DFT results

| Compound | Symmetry | Functional | Result | observed |
|---|---|---|---|---|
| Sn2OF2 | C2/m | r²SCAN+rVV10 | lattice constant a 9.206 Å; lattice constant c 5.019 Å; density 5.365 g/cm³; mean distance to the nearest neighbour 2.100 Å; β of the conventional cell 97.43 ° | a = 9.296, b = 8.076, c = 5.074 Å (diffraction structure determination, on the paper's own axes), density = 5.11 g/cm³ (single crystal, measured density) |
| Sr3VPO8 | R3m | HSE06 | lattice constant a 5.523 Å; lattice constant c 19.95 Å; density 4.469 g/cm³; mean distance to the nearest neighbour 1.814 Å; shortest distance from V to its first shell of neighbours 1.667 Å; longest distance from V to its first shell of neighbours 1.696 Å | - |